Q: What does HSE06 hybrid DFT give for Cr2PtB2 (chromium platinum boride) in Immm (remark: not the ground state; doubtful)?
A: The calculated energy gap is 0.00 eV.

Q: What does DFT (PBEsol) give for CeAu2P2 in I4/mmm?
A: The volume is 18.4 Å^3/atom.

Q: What does rev-vdW-DF2 give for Ti3Ni2Ga3 in P-62m (remark: doubtful: it includes the strain energy of another functional's geometry)?
A: The ΔEf is -0.50 eV per atom.

Q: What does LDA (VWN) give for Hf2GaN (hafnium gallium nitride) in P63/mmc?
A: The DOS within ~0.2 eV of EF is 0.296 states/eV per atom.

Q: What does r2SCAN meta-GGA give for intermetallic Cu4In3Bi in C2/m (remark: doubtful)?
A: The relative energy vs. Pmm2 ordering is 3.541 meV atom⁻¹.

Task: estimate the AM05 result for intermetallic Fe3Sn in P63/mmc (under uniaxial strain of +1% in the [1-100] direction).
Answer: DOS within ~0.2 eV of EF 0.682 states/eV per atom, spin polarization around the Fermi energy -9.15 % and maximum local spin moment 2.224 μB
As measured, unstrained Fe3Sn (P63/mmc) has an ordered moment of 2.2 μB (for Fe, saturation magnetisation).

Task: estimate the MACE-MPA-0 (machine-learned potential) result for Nb8Ta3AlMo4 in Pm-3m.
Answer: volume 17.3 Å^3/atom

Q: What does HSE06 hybrid DFT give for ZnGaF5 in Immm (+3% uniaxial strain along [100], other dimensions held)?
A: The calculated energy gap is 6.30 eV.